Simulation summary

Q: What does DFT (PBEsol) give for a slab cut parallel to the (100) plane of Ir3Ni (≈8 Å thick, Ir → Ru substitution at the outermost Ir sites)?
A: The computed bandgap is 0.0 eV.

Q: What does DFT (PBEsol) give for the (001) face of EuH2 (europium(II) hydride) (space group Pnma) (13.8 Å thick film) (remark: doubtful: the gap is so narrow that the bands may be crossed or inverted)?
A: The computed bandgap is 0.1 eV.
When bulk EuH2 (Pnma) is measured, the band gap is 1.85 eV (optical absorption).

Q: What does r²SCAN+rVV10 give for In2Se (indium(I) selenide) (space group P-3m1)?
A: The computed bandgap is 0.0 eV.

Q: What does r²SCAN+rVV10 give for ZrCd(110) surface (space group P4/nmm) (8.7 Å thick film)?
A: The computed bandgap is 0.0 eV.

Q: What does DFT (LDA) give for orthorhombic dichromium boride(010) surface (7.3 Å thick film)?
A: The computed bandgap is 0.0 eV.
When bulk Cr2B (Fddd) is measured, the band gap is 0 eV (a metal, no gap).

Task: estimate the hybrid DFT (HSE06) result for Ta3W2Mo3(100) surface (space group Immm) (8.0 Å thick film).
Answer: computed bandgap 0.0 eV

Task: estimate the hybrid DFT (HSE06) result for Zn2AlIn2MnS8 (space group C2/m).
Answer: computed bandgap 0.0 eV

Q: What does AM05 give for Ca2Au2Cu (space group Immm) (remark: doubtful: it relaxed to a cell whose proportions differ from the given one's by over 8%)?
A: The computed bandgap is 0.0 eV.

Task: estimate the HISS result for Zr4PdAu (space group P4/mmm).
Answer: computed bandgap 0.0 eV

Q: What does hybrid DFT (HSE06) give for the (101) surface of TaCo4Al5 (space group P4/mmm) (8.3 Å film)?
A: The computed bandgap is 0.0 eV.

Q: What does hybrid DFT (HSE06) give for ordered InP0.2As0.8(100) surface (space group Imm2) (4.3 Å thick film)?
A: The computed bandgap is 2.3 eV.

Q: What does DFT (LDA) give for TlSe-type In0.5Ga0.5Te(100) surface (12.4 Å thick film)?
A: The computed bandgap is 0.2 eV.

Q: What does WC give for Mg2Au3Ag3Hg (space group Cm)?
A: The computed bandgap is 0.0 eV.

Task: estimate the HSE03 result for Sc4Se3S3 (space group C2/m).
Answer: computed bandgap 2.0 eV

Task: estimate the HSEsol result for SrCoNiP2(100) surface (space group I-4m2) (7.6 Å thick film).
Answer: computed bandgap 0.0 eV

Task: estimate the r²SCAN+rVV10 result for CoNiGe(10-10) surface (space group P-62m) (22.8 Å thick film).
Answer: computed bandgap 0.0 eV

Task: estimate the HISS result for MgPb2SSe2 (space group Imm2).
Answer: computed bandgap 1.2 eV

Q: What does DFT (LDA) give for Y4ScS4 (space group I4/m)?
A: The computed bandgap is 0.0 eV.

Task: estimate the SCAN+rVV10 result for YCo2Si2 (space group I4/mmm).
Answer: computed bandgap 0.0 eV

Task: estimate the hybrid DFT (HSE06) result for Y2Cr2C3 (space group C2/m).
Answer: computed bandgap 0.0 eV

Q: What does HISS give for Ti3MoN2 (space group C2/m)?
A: The computed bandgap is 0.0 eV.

Q: What does hybrid DFT (HSE06) give for YMoAs3 (space group P21/m)?
A: The computed bandgap is 0.0 eV.

Q: What does hybrid DFT (HSE06) give for ordered Sn0.5Ge0.25Si0.25(10-10) surface (space group P-3m1) (3.7 Å film with H-terminated surfaces)?
A: The computed bandgap is 1.0 eV.

Task: estimate the hybrid DFT (HSE06) result for Ni4BC (space group I422).
Answer: computed bandgap 0.0 eV